Simulation summary

## Li2PtO2 (Immm)
HSE06 results
volume: 10 Å³/atom

## Th3PaO8 (Cmmm)
r2SCAN results
energy of formation: -4.1 eV/atom

## LiAlS2 (Pna21)
HSE06 results
calculated band gap: 5.3 eV

## CoAuF8 (C2/m)
r2SCAN+U results
calculated band gap: 1.4 eV

## RhAsTe (Pmn21)
r2SCAN+rVV10 results
net moment: 0.0 μB/atom

## double perovskite Cs2LiGdBr6
PBE results
largest atomic moment: 6.89 μB
magnetisation: 0.23 T
lead of parallel spins over the best other order: 0.0 meV per magnetic atom

## Sc4In2TeO12 (P1)
r2SCAN results
volume: 12 Å³/atom

## BaY2O4 (Cmcm)
PBE results
net moment: 0.0 μB/atom

## Rb9Ni8O17 (Cm)
r2SCAN+U results
volume: 20 Å³/atom

## Rb2PdSe6 (P42/m)
HSE06 results
calculated band gap: 1.5 eV

## Rb2ThF6 (P-62m)
r2SCAN+rVV10 results
shear modulus: 22 GPa
Young's modulus: 58 GPa

## Y3Co8Sn4 (P63mc)
r2SCAN results
density: 7.86 g/cm³
energy above competing phases: 83 meV/atom
cohesive energy: 4.49 eV/atom
states at Fermi level: 0.56 per eV per atom

## BeCoCl4 (I-4)
r2SCAN+U results
remark: the magnetic order is undecided
net moment: 0.5 μB/atom

## Mg2TiTcO6 (R3)
r2SCAN+U results
largest atomic moment: 1.63 μB
magnetisation: 0.00 T
lead of parallel spins over the best other order: -20 meV per magnetic atom

## Fe2MnGa (P4/mmm), non-spin-polarized
r2SCAN results
energy of formation: 0.5 eV/atom

## CaYbAs (I4/mmm)
r2SCAN results
largest atomic moment: 0.06 μB
magnetisation: 0.01 T
size of the spin polarisation at Fermi level: 68 %
lead of parallel spins over the best other order: 0.0 meV per magnetic atom

## Ba2CeTaO6 (C2/m)
HSE06 results
calculated band gap: 2.5 eV

## EuAu5 (P6/mmm)
PBE results
energy of formation: -0.5 eV/atom

## LiZr2P2N (P-3m1)
r2SCAN results
volume: 16 Å³/atom

## CoF4 (P1)
r2SCAN+U results
remark: the magnetic order is undecided
largest atomic moment: 3.16 μB
magnetisation: 0.05 T
lead of parallel spins over the best other order: 0.0 meV per magnetic atom

## alpha-FeSO4
HSE06 results
calculated least direct gap: 4.00 eV
density: 3.56 g/cm³
lab value: density 3.65 g/cm³ (α, CrVO4 type, powder, X-ray density)

## AgAuF8 (C2/m)
PBE results
energy of formation: -0.9 eV/atom

## Li4ZrTiO6 (P2/c)
G0W0 with the Bethe-Salpeter equation (from r2SCAN) results
calculated optical gap by G0W0 and the Bethe-Salpeter equation: 4.26 eV
energy of the lowest direct exciton by G0W0 and the Bethe-Salpeter equation: 4.26 eV
calculated binding energy of the exciton that the optical gap counts: 0.74 eV

## delafossite-type NdCuO2, compare: mixture
PBE results
remark: 4f levels left out
volume in PBE: 17.57 Å³ per atom
formation energy in PBE: -2.226 eV per atom
lab value: volume 16.99 Å³/atom (diffraction)

## Pb2ScSbO6 (R3)
r2SCAN results
electronic permittivity by r2SCAN: 5.47

## CaPdGa (Pnma)
r2SCAN results
density: 5.96 g/cm³
energy above competing phases: -16 meV/atom
cohesive energy: 3.78 eV/atom
states at Fermi level: 0.56 per eV per atom

## Hf2Ti2Nb2Mo3 (I4/mmm)
PBE results
net moment: 0.0 μB/atom

## TiTcO4 (P2/c)
r2SCAN+U results
largest atomic moment: 1.63 μB
magnetisation: 0.00 T
lead of parallel spins over the best other order: -57 meV per magnetic atom

## NaNi2BeAs (I4/mmm)
r2SCAN+rVV10 results
volume: 14 Å³/atom

## Cs2CoF6 (Fm-3m)
r2SCAN+U results
energy of formation: -2.5 eV/atom

## Rb3ScF6 (Fm-3m)
PBE results
calculated least direct gap: 6.06 eV

## PON (P32)
r2SCAN results
net moment: 0.0 μB/atom